First-principles data

CrSbS4 [C2/m] was studied in HSE06, where its calculated minimum direct band gap equals 1.31 eV and its calculated SOC-corrected band gap equals 0.89 eV.
Within HSE06, C12H22N2O2S2 [P-1] is found to have a calculated minimum direct band gap of 5.43 eV and a calculated SOC-corrected band gap of 5.40 eV.
NiSrP2O7 [P21/c] was studied in HSE06, where its calculated minimum direct band gap equals 5.08 eV.
Within HSE06, C14H10N6 [P-1] is found to have a calculated minimum direct band gap of 4.19 eV and a calculated SOC-corrected band gap of 4.12 eV.
Experiment gives Zn0.75Mg0.25S (alloy, P63mc) a band gap of 3.95 eV (film, 300 K, optical transmission). Zn3MgS4 [I-42m] was studied in HSE06, where its calculated minimum direct band gap equals 3.62 eV and its calculated SOC-corrected band gap equals 3.60 eV.
Ag2HgRuF8 [P2/m] was studied in HSE06, where its calculated minimum direct band gap equals 2.41 eV.
Within r2SCAN, NaBa2AmO6 [Fm-3m] is found to have a calculated minimum direct band gap of 1.63 eV and a calculated SOC-corrected band gap of 1.67 eV.
C14H18N2Ni2O14 [P-1] was studied in HSE06, where its calculated minimum direct band gap equals 4.04 eV.
Rb3PbCr2Br9 [Cm] was studied in r2SCAN+U+rVV10, where its calculated minimum direct band gap equals 0.65 eV and its calculated SOC-corrected band gap equals 0.50 eV.
NaTlAg2Cl6 [R3] was studied in HSE06, where its calculated minimum direct band gap equals 2.06 eV, its calculated SOC-corrected band gap equals 2.04 eV and its calculated minimum direct band gap with spin-orbit coupling equals 2.04 eV.
Within HSE06, CsAuNH3 [C2/c] is found to have a calculated minimum direct band gap of 1.16 eV, a calculated SOC-corrected band gap of 1.08 eV and a calculated minimum direct band gap with spin-orbit coupling of 1.16 eV.
Within HSE06, ZnBaAs [C2/m] is found to have a calculated minimum direct band gap of 0.64 eV, a calculated SOC-corrected band gap of 0.11 eV and a calculated minimum direct band gap with spin-orbit coupling of 0.63 eV.
FePaH6 [R-3m] was studied in HSE06, where its calculated minimum direct band gap equals 2.40 eV.
Within r2SCAN+rVV10, TaCsSiSe5 [P-1] is found to have a calculated minimum direct band gap of 0.68 eV and a calculated SOC-corrected band gap of 0.60 eV.
Rb2GeCl4F2 [C2/m] was studied in HSE06, where its calculated minimum direct band gap equals 4.51 eV and its calculated SOC-corrected band gap equals 4.51 eV.
Ta6ErCsCl18 [P-31c] was studied in HSE06 (remark: 4f levels left out), where its calculated minimum direct band gap equals 1.80 eV, its calculated SOC-corrected band gap equals 1.68 eV and its calculated minimum direct band gap with spin-orbit coupling equals 1.68 eV.